First-principles data

Formula; Space group; Case; Theory; Result; measured
tetragonal Hf8In; I4/mmm; -; GGA-PBEsol; density of states N(E) averaged over approximately EF ± 0.2 eV 1.006 states/eV per atom; -
orthorhombic Fe2PdNi5; Pbam; (001) plane strained biaxially by +1%; GGA-PBEsol; "cell length a 5.093 angstrom; cell parameter along the b axis 10.17 angstrom; unit-cell edge length c 3.491 angstrom; ρ_calc 9.396 g/cc; ⟨dNN⟩ 2.461 angstrom; d_min(Fe–first shell) 2.436 angstrom"; -
tetragonal Cd2Hg3Te5; I-4m2; -; TASK; average electron effective mass 0.04 m_0; -
tetragonal scheelite BiVO4; -; -; HSE; "cell length a 5.110 angstrom; unit-cell edge length c 11.63 angstrom; ρ_calc 7.083 g/cc; ⟨dNN⟩ 1.830 angstrom; d_min(O–first shell) 1.710 angstrom; maximum first-shell O–neighbour separation r_max 1.710 angstrom"; "a = 5.147, c = 11.722 Å (tetragonal scheelite type); BiVO4 (pucherite, Pbcn): density 6.57 g/cm³"
tetragonal CaFeCoC2; I-4m2; -; LDA; V/N 11.0 A^3/atom; -
C2N2S3; Pnma; at 4 GPa; r2SCAN+D3(BJ); average electron effective mass 0.69 m_0; -
Sn5SiC4; R3m; at 2 GPa; r2SCAN+rVV10; V/N 16.7 A^3/atom; -
triclinic Mg2Cd2ZnS5; P1; P1 ordering, 50% unlike pairs; r²SCAN; E − E(Cm ordering) 1.946 meV/atom; -
rhombohedral Fe3Sn2; R-3m; -; mBEEF; net magnetic moment μ 1.36 μ_B/atom; net moment 1.18 μB/atom (roughly, at 5 K)
Au3TaS3Te; R3m; -; HSE; calculated energy gap 1.45 eV; -
tetragonal Ta5WV4; P4/mmm; -; GGA-PBEsol; E_form 0.01 eV per atom; -
AgP2BiSe6; -; two-dimensional crystal; revTPSS; calculated direct band gap 1.712 eV; -